First-principles data

formula & symmetry & system & functional & remark & result & measured \\
\hline
TiZrN$_{2}$I$_{2}$ & #25 & - & DFT (LDA) & - & computed electronic band gap 0.24 eV & - \\
hcp Ni & #194 & - & MEAM (force field) & - & V/N 10.9 Å3/atom & Ni (Fm-3m): volume 10.94 Å³/atom (293 K, diffraction) \\
GaInN$_{2}$ & #8 & - & GLLB-SC & - & hole conductivity effective mass (directional harmonic mean) 0.250 m0 & - \\
MnCuSb & #119 & [110] axis strained by +2%, remaining dimensions unchanged & DFT-PBE & - & average DOS within approximately ±0.4 eV of the Fermi level 0.371 states/eV per atom; maximum site-projected spin moment 3.970 Bohr magnetons; strain energy 1.993 meV/atom; σ (uniaxial, tension positive) 1.887 GPa & MnCuSb (F-43m): ordered moment 3.9 μB (for Mn, at a low temperature, by neutron diffraction, on a powder and a single crystal) \\
AlGaLu$_{2}$O$_{6}$ & #12 & - & MACE-MPA-0 (machine-learned potential) & - & G$_{H}$ 83.23 GPa; isotropic Young's modulus in the Voigt–Reuss–Hill (VRH) scheme 215.9 GPa & - \\
HfLi$_{8}$O$_{6}$ & #148 & - & AM05 & - & computed electronic band gap 5.43 eV & - \\
WSnO$_{5}$ & #6 & - & PET-OMat-S (machine-learned potential) & without LO-TO splitting & highest Γ-point phonon frequency 842 cm^-1 & - \\
B$_{4}$N$_{3}$As & #25 & biaxially strained by -0.5% in the (100) plane & DFT-PBEsol & - & V/N 7.5 Å3/atom & - \\